DFT results

We ran SevenNet-0 (machine-learned potential) on Th2Al in I4/mcm and found that its shear modulus (Hill average) is 16.19 GPa, its Young's modulus (Hill average) is 45.17 GPa, its elastic constant C11 is 96.17 GPa, its elastic constant C12 is 71.57 GPa, its elastic constant C13 is 55.12 GPa and its elastic constant C33 is 92.53 GPa.

We ran Stillinger-Weber (force field) on Zn4Hg2SeSTe4 in C2 and found that its shear modulus (Hill average) is 20.85 GPa, its Young's modulus (Hill average) is 55.82 GPa, its Poisson's ratio (Hill average) is 0.339, its longitudinal speed of sound in a polycrystal is 3.643 km/s, its transverse speed of sound in a polycrystal is 1.799 km/s and its elastic Debye temperature is 199.0 K.

We ran PBEsol on aluminium arsenide and found that its shear modulus (Hill average) is 39.21 GPa, its Young's modulus (Hill average) is 99.62 GPa, its elastic constant C11 is 107.7 GPa, its elastic constant C12 is 54.54 GPa and its elastic constant C44 is 50.89 GPa. Measurements on it find a shear modulus of 42.4 GPa, a Young's modulus of 116 GPa, a C11 of 119.9 GPa (zincblende), a C12 of 57 GPa and a C44 of 59 GPa.

We ran PET-OMat-S (machine-learned potential) on LaNi3Sn2 in P6/mmm and found that its shear modulus (Hill average) is 45.04 GPa, its Young's modulus (Hill average) is 117.7 GPa, its elastic constant C11 is 146.3 GPa, its elastic constant C12 is 68.63 GPa, its elastic constant C13 is 72.14 GPa and its elastic constant C33 is 207.1 GPa.

When CoCuAl4O8 in F-43m is calculated with MACE-MPA-0 (machine-learned potential), the shear modulus (Hill average) is 77.04 GPa, the Young's modulus (Hill average) is 201.5 GPa, the elastic constant C11 is 238.4 GPa, the elastic constant C12 is 143.3 GPa, the elastic constant C44 is 106.5 GPa and the Poisson's ratio (Hill average) is 0.308.

When Ta2NbN3 in P-6 is calculated with PET-OMAD-S (machine-learned potential), the shear modulus (Hill average) is 167.6 GPa, the Young's modulus (Hill average) is 420.2 GPa, the elastic constant C11 is 467.0 GPa, the elastic constant C12 is 209.8 GPa, the elastic constant C13 is 151.8 GPa and the elastic constant C33 is 602.7 GPa.

When YInAl2O6 in P-3m1 is calculated with MACE-MPA-0 (machine-learned potential), the shear modulus (Hill average) is 83.42 GPa, the Young's modulus (Hill average) is 215.8 GPa, the elastic constant C11 is 251.8 GPa, the elastic constant C12 is 121.4 GPa, the elastic constant C13 is 137.5 GPa and the elastic constant C33 is 276.6 GPa.

When alpha-quartz silicon dioxide in P3_221 is calculated with PBEsol, the shear modulus (Hill average) is 39.30 GPa, the Young's modulus (Hill average) is 83.28 GPa, the elastic constant C11 is 75.28 GPa, the elastic constant C12 is 4.64 GPa and the elastic constant C13 is 8.19 GPa. As measured, it has a shear modulus of 44.3 GPa (295 K, Voigt-Reuss-Hill average of measured elastic constants), a Young's modulus of 76 GPa (quartz, single crystal, whisker, tensile along whisker axis), a C11 of 86.8 GPa (α quartz, single crystal), a C12 of 6.7 GPa (quartz, single crystal) and a C13 of 11.9 GPa (quartz, single crystal, 293 K).